Calculated properties

crystal; space group; case; method; remark; result; measured
Co6N; P-31m; -; MACE-MPA-0 (machine-learned potential); -; bulk modulus 181 GPa; -
Al2Ag2SeS3; C2; -; DFT-LDA; -; mean electron mass 0.18 electron masses; -
MoYN3; P21/m; -; revTPSS; doubtful: it includes the strain energy of another functional's geometry; energy of formation -0.86 eV per atom; -
MgGeP2; I-42d; -; GGA-PBEsol; without LO-TO splitting; top optical phonon 381 cm⁻¹; -
RhLiAgNaH6; P3m1; -; DFT-LDA; -; "hole mass (harmonic mean over directions) 0.679 m_e; shear modulus (Hill average) 13.02 GPa; Young's modulus (Hill average) 32.30 GPa; highest zone-centre vibration of the computed cell 1906 cm⁻¹; Poisson's ratio (Hill average) 0.241"; -
CoW2B2; Immm; -; GGA-PBEsol; -; bulk modulus 360 GPa; -
Pd10TaHf; C2/m; -; GGA-PBEsol; -; "longitudinal speed of sound in a polycrystal 4.920 km/s; transverse speed of sound in a polycrystal 2.508 km/s; elastic Debye temperature 339.0 K"; -
SrPdZn2In; Imm2; -; r²SCAN; -; theoretical band gap 0.00 eV; -
CaK2H3F; Immm; -; AK13; doubtful; hole mass (harmonic mean over directions) 5.109 m_e; -
layered perovskite distrontium titanate; -; under +3.6% shear between [110] and [001]; r2SCAN+D3(BJ)-ATM; without LO-TO splitting; top optical phonon 569 cm⁻¹; unstrained Sr2TiO4 (I4/mmm): highest zone-centre phonon = 578 cm⁻¹ (powder, Raman)
CuRuHfSi2; I-4m2; -; MACE-MPA-0 (machine-learned potential); -; lowest optical phonon at the zone centre (negative if imaginary) 90.41 cm⁻¹; -
W2MoTa3B6; C2; -; r2SCAN+SOC; -; volume 10.7 Å³ per atom; -
CrAu2O2; P-3m1; -0.5% (0001) biaxial strain; DFT-LDA; doubtful: the k-mesh, or the interpolation on it, may be too coarse; net moment 0.54 μB per atom; -
Ni4Nb; I4/m; -; MS2; doubtful: it includes the strain energy of another functional's geometry; energy of formation -0.16 eV per atom; -
stannic oxide (SnO2); Ama2; -; GGA-PBEsol; without LO-TO splitting; top optical phonon 806 cm⁻¹; SnO2 (P42/mnm): highest zone-centre phonon = 781 cm⁻¹ (Raman)
SnAuSb; P213; -; GGA-PBEsol; -; "shear modulus (Hill average) 23.69 GPa; Young's modulus (Hill average) 64.88 GPa; elastic constant C11 138.0 GPa; elastic constant C12 55.02 GPa; elastic constant C44 15.98 GPa; Poisson's ratio (Hill average) 0.369"; -
RbIF; I4/mmm; -; HSE; -; "lattice constant a 4.226 Å; lattice constant c 21.01 Å; density 4.094 g/cm³; mean distance to the nearest neighbour 2.668 Å"; -
ZnSbAs2; Cm; -; r²SCAN; without LO-TO splitting; top optical phonon 210 cm⁻¹; -
Be2Cu; Fd-3m; -; N12; -; energy of formation -0.07 eV per atom; -
Si2GeC; C2/m; -; GFN1-xTB (tight binding); -; "density of states within about 0.4 eV of the Fermi level 0.113 states/eV per atom; highest zone-centre vibration of the computed cell 649.2 cm⁻¹; energy of mixing from SiGe and SiC in the C2/m structure 89.08 meV/atom"; -
ReVB2; Amm2; -; PET-OMat-S (machine-learned potential); -; volume 9.6 Å³ per atom; -
CdSnTe2; P3m1; constrained to the SnZnTe2 lattice; r2SCAN+rVV10; -; lowest optical phonon at the zone centre (negative if imaginary) 13.53 cm⁻¹; -
Zn4Sb2IBr; I-4; -; DFT-LDA; -; energy of formation -0.29 eV per atom; -
IrAgZn4Si2; P-6m2; -; GGA-PBEsol; -; bulk modulus 128 GPa; -